[G₀W₀@r²SCAN] MgAgAs-type PtTiGe: minimum over k of Ec(k) − Ev(k) in r2SCAN-based G0W0 = 2.06 eV, r2SCAN-based G0W0 direct–fundamental gap difference = 0.86 eV
[G₀W₀@r²SCAN] defect chalcopyrite Ga2HgS4, start: r²SCAN: minimum over k of Ec(k) − Ev(k) in r2SCAN-based G0W0 = 3.04 eV, r2SCAN-based G0W0 direct–fundamental gap difference = 0.00 eV; vs measured: smallest direct gap 2.85 eV (single crystal, 300 K, approximate, onset of direct transitions, Schottky barrier photosensitivity spectrum)
[G₀W₀@r²SCAN] ordered In1.5Al0.5Se3 in Pm: minimum over k of Ec(k) − Ev(k) in r2SCAN-based G0W0 = 1.80 eV, r2SCAN-based G0W0 direct–fundamental gap difference = 0.08 eV
[G₀W₀@r²SCAN] orthorhombic BeSiN2 in Pna21: minimum over k of Ec(k) − Ev(k) in r2SCAN-based G0W0 = 7.59 eV, r2SCAN-based G0W0 direct–fundamental gap difference = 0.17 eV
[G₀W₀@r²SCAN] NaSCN in R3m: minimum over k of Ec(k) − Ev(k) in r2SCAN-based G0W0 = 7.06 eV, r2SCAN-based G0W0 direct–fundamental gap difference = 0.22 eV
[G₀W₀@r²SCAN] GaInCdSe4 in I-4: minimum over k of Ec(k) − Ev(k) in r2SCAN-based G0W0 = 2.10 eV, r2SCAN-based G0W0 direct–fundamental gap difference = 0.00 eV
[G₀W₀@r²SCAN] MgAg2GeS4 in I-4: minimum over k of Ec(k) − Ev(k) in r2SCAN-based G0W0 = 2.60 eV, r2SCAN-based G0W0 direct–fundamental gap difference = 0.00 eV
[G₀W₀@r²SCAN] CdAgLaAs2 in P3m1, start: r²SCAN: minimum over k of Ec(k) − Ev(k) in r2SCAN-based G0W0 = 0.82 eV, r2SCAN-based G0W0 direct–fundamental gap difference = 0.00 eV
[G₀W₀@r²SCAN] SbOBr in Ama2, start: r²SCAN: minimum over k of Ec(k) − Ev(k) in r2SCAN-based G0W0 = 3.44 eV, r2SCAN-based G0W0 direct–fundamental gap difference = 0.01 eV
[G₀W₀@r²SCAN] AuK2As in Cmcm, start: r²SCAN: minimum over k of Ec(k) − Ev(k) in r2SCAN-based G0W0 = 1.96 eV, r2SCAN-based G0W0 direct–fundamental gap difference = 0.05 eV
[G₀W₀@r²SCAN] Cs2NbSCl5 in I4mm: minimum over k of Ec(k) − Ev(k) in r2SCAN-based G0W0 = 4.11 eV, r2SCAN-based G0W0 direct–fundamental gap difference = 0.06 eV
[G₀W₀@r²SCAN] MgCd3Se4 in I-42m, start: r²SCAN: minimum over k of Ec(k) − Ev(k) in r2SCAN-based G0W0 = 2.33 eV, r2SCAN-based G0W0 direct–fundamental gap difference = 0.00 eV
[G₀W₀@r²SCAN] RbGeBr3 in R3m, start: r²SCAN: minimum over k of Ec(k) − Ev(k) in r2SCAN-based G0W0 = 1.85 eV, r2SCAN-based G0W0 direct–fundamental gap difference = 0.00 eV
[G₀W₀@r²SCAN] LiSbSe2 in Fd-3m, start: r²SCAN: minimum over k of Ec(k) − Ev(k) in r2SCAN-based G0W0 = 1.86 eV, r2SCAN-based G0W0 direct–fundamental gap difference = 0.19 eV
[G₀W₀@r²SCAN] 2H beta-GaSe, start: r²SCAN: minimum over k of Ec(k) − Ev(k) in r2SCAN-based G0W0 = 2.16 eV, r2SCAN-based G0W0 direct–fundamental gap difference = 0.00 eV; vs measured: smallest direct gap 1.97 eV (powder, diffuse reflectance)
[G₀W₀@r²SCAN] RbTiO2(OH) in Ama2: minimum over k of Ec(k) − Ev(k) in r2SCAN-based G0W0 = 6.39 eV, r2SCAN-based G0W0 direct–fundamental gap difference = 0.00 eV
[G₀W₀@r²SCAN] ScSbO4 in P2/c: minimum over k of Ec(k) − Ev(k) in r2SCAN-based G0W0 = 5.31 eV, r2SCAN-based G0W0 direct–fundamental gap difference = 0.04 eV
[G₀W₀@r²SCAN] Ir2S3 in Pbcn: minimum over k of Ec(k) − Ev(k) in r2SCAN-based G0W0 = 1.60 eV, r2SCAN-based G0W0 direct–fundamental gap difference = 0.07 eV
[G₀W₀@r²SCAN] PbSb2O6-type CaSb2O6 in P-31m: minimum over k of Ec(k) − Ev(k) in r2SCAN-based G0W0 = 5.92 eV, r2SCAN-based G0W0 direct–fundamental gap difference = 0.33 eV
[G₀W₀@r²SCAN] TlBH4 in P42/nmc, start: r²SCAN: minimum over k of Ec(k) − Ev(k) in r2SCAN-based G0W0 = 5.99 eV, r2SCAN-based G0W0 direct–fundamental gap difference = 0.02 eV
[G₀W₀@r²SCAN] ZnI2 in I-42d, start: r²SCAN: minimum over k of Ec(k) − Ev(k) in r2SCAN-based G0W0 = 4.75 eV, r2SCAN-based G0W0 direct–fundamental gap difference = 0.00 eV; vs measured: ZnI2 (I41/acd): band gap 4.75 eV
[G₀W₀@r²SCAN] InGeCl3 in R3m: minimum over k of Ec(k) − Ev(k) in r2SCAN-based G0W0 = 2.82 eV, r2SCAN-based G0W0 direct–fundamental gap difference = 0.00 eV
[G₀W₀@r²SCAN] RbB5C in P4/nmm: minimum over k of Ec(k) − Ev(k) in r2SCAN-based G0W0 = 2.10 eV, r2SCAN-based G0W0 direct–fundamental gap difference = 0.02 eV
[G₀W₀@r²SCAN] Pd2SCl2 in I41/amd: minimum over k of Ec(k) − Ev(k) in r2SCAN-based G0W0 = 2.31 eV, r2SCAN-based G0W0 direct–fundamental gap difference = 0.38 eV
[G₀W₀@r²SCAN] AlBe2LiS4 in I-42m: minimum over k of Ec(k) − Ev(k) in r2SCAN-based G0W0 = 5.13 eV, r2SCAN-based G0W0 direct–fundamental gap difference = 0.00 eV
[G₀W₀@r²SCAN] Be2CaAs2 in P-3m1: minimum over k of Ec(k) − Ev(k) in r2SCAN-based G0W0 = 2.63 eV, r2SCAN-based G0W0 direct–fundamental gap difference = 0.91 eV
[G₀W₀@r²SCAN] ordered Mg0.75Zn0.25O in I4/mmm, start: r²SCAN: minimum over k of Ec(k) − Ev(k) in r2SCAN-based G0W0 = 6.58 eV, r2SCAN-based G0W0 direct–fundamental gap difference = 1.23 eV
[G₀W₀@r²SCAN] Ge3Ir2Te3 in R-3, start: r²SCAN: minimum over k of Ec(k) − Ev(k) in r2SCAN-based G0W0 = 0.96 eV, r2SCAN-based G0W0 direct–fundamental gap difference = 0.00 eV
[G₀W₀@r²SCAN] In3Te4Cl in Cm, start: r²SCAN: minimum over k of Ec(k) − Ev(k) in r2SCAN-based G0W0 = 1.61 eV, r2SCAN-based G0W0 direct–fundamental gap difference = 0.07 eV
[G₀W₀@r²SCAN] LiZnN in P63mc, start: r²SCAN: minimum over k of Ec(k) − Ev(k) in r2SCAN-based G0W0 = 1.41 eV, r2SCAN-based G0W0 direct–fundamental gap difference = 0.00 eV; vs measured: LiZnN (F-43m): band gap 1.98 eV (photoacoustic spectroscopy)
[G₀W₀@r²SCAN] KB5C in P4mm: minimum over k of Ec(k) − Ev(k) in r2SCAN-based G0W0 = 2.17 eV, r2SCAN-based G0W0 direct–fundamental gap difference = 0.08 eV
[G₀W₀@r²SCAN] alpha-HfNI, start: r²SCAN: minimum over k of Ec(k) − Ev(k) in r2SCAN-based G0W0 = 3.29 eV, r2SCAN-based G0W0 direct–fundamental gap difference = 0.00 eV